First-principles data

We ran GGA-PBE on sinoite (disilicon dinitride oxide) (+0.5% uniaxial strain parallel to [001]) and found that its longest O–X distance (X = first-shell neighbor) is 1.639 Å and its avg. transverse strain ε$_T$ is -0.060 %. When rhombohedral In$_2$TeSe in R3m, #160 (-1.5% (0001) biaxial strain) is calculated with PBE+D3(BJ) (remark: without LO-TO splitting), the highest-frequency Γ mode without LO–TO splitting is 213 cm-1. We ran GGA-PBE on cubic VGe$_3$ in Pm$\bar{3}$n, #223 (+0.75% uniaxial strain parallel to [111]) and found that its density of states N(E) averaged over approximately E$_F$ ± 0.2 eV is 0.538 states/eV per atom and its largest local spin magnetic moment μ$_{spin}$ is 1.396 μB. We ran GGA-PBEsol on cubic CsLiTa$_2$O$_6$ in Fm$\bar{3}$m, #225 and found that its lattice parameter a is 8.044 Å, its density is 7.629 g/cm3 and its average nearest-neighbor distance is 2.177 Å. When HgZnSeTe in P3m1 is calculated with SevenNet-l3i5 (machine-learned potential) (remark: without LO-TO splitting), the highest-frequency Γ mode without LO–TO splitting is 165 cm-1. When trigonal Ga$_2$NAs in P3m1, #156 (-0.5% (10$\bar{1}$0) biaxial strain) is calculated with PBE+D3, the density of states N(E) averaged over approximately E$_F$ ± 0.2 eV is 0.142 states/eV per atom, the strain energy is 0.448 meV per atom and the average in-plane normal stress (+ tensile, − compressive) is -0.902 GPa. When spinel cobalt rhodite (+1% (001) biaxial strain) is calculated with GGA-PBEsol, the mean atomic volume is 10.8 Å³ per atom. We ran GGA-PBEsol on monoclinic La$_2$MnAlO$_6$ in C2/m, #12 and found that its mean Mn-site bond distance (CN = 6) is 1.987 Å. We ran GW (G₀W₀@PBE) on trigonal InGaN$_2$ in P3m1, #156 and found that its theoretical minimum direct band gap is 0.954 eV. When In0.5Ga0.5N (alloy, wurtzite, P63mc) is measured, the band gap is 1.75 eV (film, 295 K, optical absorption). When 4H-germanium in P6$_3$/mmc, #194 (+2.4% (0001) biaxial strain) is calculated with RPBE, the mean atomic volume is 25.5 Å³ per atom. Experimentally, unstrained Ge (Fd-3m) has a volume of 22.63 Å³/atom (298 K, diffraction). When BaSrTi2O6 in P4mm (+3% biaxial strain in the (001) plane, other dimensions held) is calculated with optB88-vdW, the m$_h$* (harmonic average over directions) is 1.235 mₑ, the strain energy is 25.93 meV per atom and the average in-plane normal stress (+ tensile, − compressive) is 10.10 GPa. We ran GGA-PBE on Ge3Si in R-3m and found that its lowest optical phonon frequency at Γ (imaginary shown as negative) is 53.89 cm-1.